Simulation summary

CV2 (No. 164), +1.8% shear deformation between [0001] and [1-100]; HSE06 hybrid DFT (remark: without LO-TO splitting); maximum zone-center phonon frequency (no LO-TO splitting) 708 cm^-1
2H-ScCuO2 (No. 194); HSE12; theoretical minimum direct band gap 4.207 eV; vs experiment: ScCuO2 (3-layer polytype, R-3m): optical gap = 3.88 eV (powder, UV-vis absorption spectra)
Zr-Au-Ga compound ZrAuGa (No. 194); PET-OMat-S (machine-learned potential) (remark: without LO-TO splitting); maximum zone-center phonon frequency (no LO-TO splitting) 215 cm^-1
sodium cadmium chloride NaCdCl3 (No. 221); DFT (PBEsol); average volume per atom 27.1 Å³/atom
Sc2Ge2Te7 (No. 12); DFT (PBEsol); average volume per atom 33.2 Å³/atom
WTiS2Se2 (R3m); r2SCAN+rVV10; enthalpy of formation -1.03 eV atom⁻¹
Cu2Ga2Se3S (No. 5), external pressure of 4 GPa; r2SCAN meta-GGA; lowest q = 0 optical phonon frequency ν_opt (minus sign if imaginary) 62.83 cm^-1
Sn3Sb2Se6 (No. 162); r2SCAN meta-GGA; enthalpy of formation -0.27 eV atom⁻¹
B2 RuSi, -3.6% [111] uniaxial strain, lateral dimensions fixed; DFT-LDA; N(E) within ~0.2 eV of EF 0.097 states/eV per atom
CaIn2O4 (Fd-3m), on the lattice of CaY2O4; DFT (PBEsol); lowest q = 0 optical phonon frequency ν_opt (minus sign if imaginary) 94.49 cm^-1; orientationally averaged electronic relative permittivity εr,∞ 4.235; mean long-wavelength refractive index 2.058; birefringence (ne − no) 0.000
nickel lithium antimonide Ni4LiSb (No. 12); HSE06 hybrid DFT (remark: doubtful: the k-mesh, or the interpolation on it, may be too coarse); N(E) within ~0.2 eV of EF 0.488 states/eV per atom
manganese gallium silicide MnGaSi (No. 139), (001) in-plane biaxial strain of +2%; SevenNet-0 (machine-learned potential); strain energy 5.824 meV/atom; average in-plane stress (σxx + σyy)/2 (tensile > 0) 3.529 GPa
CdZn4Te5 (P3m1), +2% biaxial strain in the (0001) plane; DFT (PBEsol); average volume per atom 29.9 Å³/atom
AsSCl (No. 186); rev-vdW-DF2; elastic modulus C13 10.81 GPa; elastic modulus C33 30.60 GPa; elastic modulus C44 8.99 GPa; Poisson's ratio (Hill) 0.265
W-Rh compound WRh (No. 51); vdW-DF3-opt1 (remark: doubtful: differences from other cells or methods may come from unequal k-meshes, smearings or other settings); lowest q = 0 optical phonon frequency ν_opt (minus sign if imaginary) 86.73 cm^-1
SrIn2P2 (R-3m), on the lattice of CaIn2P2; DFT (PBEsol); theoretical minimum direct band gap 0.501 eV